When tetragonal Au1 Ca1 Zn3 (space group I4mm, #107) is calculated with PBEsol, the volume is 18.8 Å³ per atom.
When tetragonal Cu1 Rh3 (space group I4/mmm, #139) (with the lattice vectors of IrRh₃) is calculated with r2SCAN, the resistivity from phonons at 300 K (in the basal plane) is 11.40 μΩ cm, the resistivity from phonons at 300 K (along c) is 33.12 μΩ cm, the electron-phonon coupling constant λ is 0.392 and the electrons' mean free path at 300 K is 5.418 nm.
When La4Se3OAt4 (space group Cm) is calculated with r2SCAN+D3(BJ), the lowest optical phonon at the zone centre (negative if imaginary) is -78.49 cm⁻¹.
When monoclinic Bi1 Ca2 Cd2 P2 Sb1 Sr2 (space group Cm, #8) (with the lattice vectors of Sr₂Ca₂Mg₂P₂BiSb) is calculated with HSE06 (remark: without LO-TO splitting), the highest zone-center phonon frequency is 256 cm⁻¹.
When BaCa2PAs (space group P4mm) (on the lattice of BaCa2PSb) is calculated with r2SCAN, the lowest optical phonon at the zone centre (negative if imaginary) is 21.81 cm⁻¹.
When hexagonal Ag3 Mg1 (space group P6₃/mmc, #194) (with the lattice vectors of PdAg₃) is calculated with r2SCAN, the density of states within about 0.2 eV of the Fermi level is 0.245 states/eV per atom.
We ran SG4 on trigonal C1 Ge1 Si6 (space group P3m1, #156) (remark: without LO-TO splitting) and found that its highest zone-center phonon frequency is 631 cm⁻¹.
We ran HSEsol on tetragonal Co3 Ta1 Zn2 (space group P4/mmm, #123) (remark: doubtful: the cell isn't fully relaxed) and found that its volume is 13.4 Å³ per atom.
When tetragonal Al2 Se4 Zn1 (space group I-42m, #121) (+2% biaxial strain parallel to (110), zero out-of-plane strain) is calculated with HISS, the theoretical smallest direct gap is 3.334 eV, the energy relative to the unstrained cell is 6.751 meV/atom and the mean in-plane stress, positive in tension is 2.171 GPa. When unstrained Al2 Se4 Zn1 (I-4) is measured, the band gap is 3.52 eV (13 K, optical energy gap).
When KHI2 (space group I4/mcm) is calculated with r2SCAN+D3(BJ)-ATM, the volume is 33.8 Å³ per atom.
We ran PBEsol on tetragonal B1 Sb1 (space group P4₂/mnm, #136) and found that its lowest optical phonon at the zone centre (negative if imaginary) is 27.54 cm⁻¹.
We ran GW (G₀W₀@PBEsol) on trigonal ordered In₀.₅Al₀.₅Sb (space group P3m1, #156) (-2.25% biaxial strain parallel to (0001), zero out-of-plane strain) and found that its theoretical smallest direct gap is 1.107 eV.
When La2PtNiB2N2 (space group P-4m2) is calculated with PBEsol, the formation energy is -1.12 eV per atom.
We ran HSE06 on rhombohedral Cd1 Cl6 Na2 Pb1 (space group R3, #146) (ε_[1-100] = +1.5%, uniaxial) and found that its theoretical smallest direct gap is 4.800 eV.
We ran PET-OMat-S (machine-learned potential) on tetragonal ordered Na₂Se₀.₅S₀.₅ (space group P4/mmm, #123) and found that its mean lattice thermal conductivity at 300 K is 2.869 W/(m K), its lattice thermal conductivity across the c axis at 300 K is 3.023 W/(m K), its lattice thermal conductivity along the c axis at 300 K is 2.561 W/(m K) and its mean lattice thermal conductivity at 300 K with a single isotope of each element is 2.887 W/(m K).
We ran LDA on VW2 (space group C2/m) and found that its density of states within about 0.2 eV of the Fermi level is 0.517 states/eV per atom.
We ran MS0 on monoclinic Nb2 Se6 Sr1 (space group C2/m, #12) and found that its theoretical band gap is 0.75 eV.
When CaGa2SiN4 (space group I-42m) is calculated with r2SCAN, the volume is 11.7 Å³ per atom.
When monoclinic Pb2 S2 Se1 Sn2 Te1 (space group Pm, #6) is calculated with LDA, the lowest optical phonon at the zone centre (negative if imaginary) is 28.63 cm⁻¹.
When rhombohedral Ag2 Ca1 Cl6 Pb1 (space group R3, #146) is calculated with r2SCAN+rVV10 (remark: doubtful), the hole mass (harmonic mean over directions) is 1.426 m_e.
We ran PET-OMat-S (machine-learned potential) on tetragonal Ni1 Pd1 Si1 (space group P4/nmm, #129) and found that its shear modulus (Hill average) is 60.94 GPa, its Young's modulus (Hill average) is 164.6 GPa, its elastic constant C11 is 224.0 GPa, its elastic constant C12 is 164.3 GPa, its elastic constant C13 is 141.5 GPa and its elastic constant C33 is 321.6 GPa.
We ran r2SCAN+D3(BJ) on rhombohedral Ga2 Ge1 Mg1 O6 (space group R3, #146) (with the lattice vectors of MgGa₂SnO₆) and found that its lowest optical phonon at the zone centre (negative if imaginary) is 150.0 cm⁻¹, its mean electronic relative permittivity is 3.900, its long-wavelength refractive index (mean over directions) is 1.975 and its birefringence (extraordinary less ordinary index) is -0.033.
When cubic As4 Hf1 Ir4 Zr3 (space group P-43m, #215) is calculated with AM05, the hole mass (harmonic mean over directions) is 0.177 m_e, the shear modulus (Hill average) is 67.04 GPa, the Young's modulus (Hill average) is 178.4 GPa, the highest zone-centre vibration of the computed cell is 251.2 cm⁻¹, the energy of mixing from ZrIrAs and HfIrAs in the F-43m structure is -0.381 meV/atom and the Poisson's ratio (Hill average) is 0.330.
We ran LDA on tetragonal Pb3 Se1 Sn2 Te4 (space group I4mm, #107) and found that its lowest optical phonon at the zone centre (negative if imaginary) is -34.49 cm⁻¹.